formula & symmetry & system & method & remark & result & experiment \\
\hline
tetragonal ordered GaP$_{0.5}$Sb$_{0.5}$ & P$\bar{4}$m2, no. 115 & - & LDA & - & computed energy gap 0.18 eV & - \\
layered LCO & R-3m & 6 GPa & HSE06 & - & computed E$_g$^dir 4.211 eV & - \\
body-centered cubic Nb & - & - & PBE+SOC & - & N(E) within ~0.2 eV of E$_F$ 1.569 states/eV per atom; mean Fermi speed 5.405 10⁵ m/s; direction-averaged ω$_p$ 8.999 eV; orientationally averaged ρλ figure of merit 3.989 10⁻¹⁶ Ω m² & plasma energy = 7.91 eV (from infrared Drude fit, optical), product of resistivity and mean free path = 3.7 10⁻¹⁶ Ω m² (the empirical constant of Goodman and Kuhn) \\
trigonal AgNiSn$_2$ & P$\bar{3}$m1, no. 164 & - & r2SCAN & - & elastic stiffness coefficient c$_{13}$ 64.06 GPa; elastic stiffness coefficient c$_{33}$ 135.5 GPa; elastic stiffness coefficient c$_{44}$ 48.33 GPa; direction-averaged ω$_p$ 6.453 eV; ħω_p,ab 7.143 eV; unscreened plasma frequency along c 4.783 eV & - \\
rocksalt CaSe & - & +2% (001) biaxial strain & PET-OMat-S (machine-learned potential) & - & atomic volume 27.4 Å3/atom & - \\
YPt5 & P6/mmm & - & r2SCAN & - & heat of formation -0.75 eV/atom & - \\
trigonal CaAl$_2$Ga$_2$ & P$\bar{3}$m1, no. 164 & - & r2SCAN & - & heat of formation -0.23 eV/atom & - \\
RbLaS2 & R-3m & - & LDA & - & atomic volume 28.7 Å3/atom & volume = 30.54 Å³/atom (293 K, diffraction) \\
D022 NbGa$_3$ & - & +0.75% (001) biaxial strain & r2SCAN & - & atomic volume 15.9 Å3/atom & unstrained NbGa3 (I4/mmm): volume = 15.65 Å³/atom (293 K, diffraction) \\
rhombohedral Ta$_3$W$_3$Al$_2$ & R32, no. 155 & - & PBEsol & doubtful & phonon-limited in-plane resistivity ρ$_{ab}$ at 300 K 133.9 μΩ·cm; phonon-limited electrical resistivity ρ$_c$ at 300 K 115.4 μΩ·cm; electron-phonon coupling constant λ 1.243; electronic MFP λ$_e$ (T = 300 K) 1.234 nm & - \\
RhNiTi2 & P4/mmm & - & WC & doubtful: it includes the strain energy of another functional's geometry & heat of formation -0.57 eV/atom & - \\
alpha-Sn & Fd-3m & +2% uniaxial strain along [111] & PBEsol & - & atomic volume 35.3 Å3/atom & unstrained Sn (Fd-3m): volume = 34.19 Å³/atom (diffraction) \\
rhombohedral KLaS$_2$ & R$\bar{3}$m, no. 166 & - & HSE06@PBE & - & computed energy gap 3.55 eV & KLaS2 (R-3m): band gap = 3.82 eV (doped, band edge in photoluminescence excitation) \\
trigonal Pt$_2$Al$_3$ & P$\bar{3}$m1, no. 164 & +1.5% (0001) biaxial strain & MACE-MPA-0 (machine-learned potential) & - & strain energy per atom 5.659 meV atom⁻¹; average in-plane stress (tensile positive) 3.674 GPa & - \\
tetragonal TaRuN & P4/nmm, no. 129 & - & LDA & - & N(E) within ~0.2 eV of E$_F$ 0.706 states/eV per atom & - \\
YAlN2 & P3m1 & -1% biaxial strain in the (0001) plane & PBEsol & - & lattice strain Δd/d$_0$ of the (0001) planes 1.070 % & - \\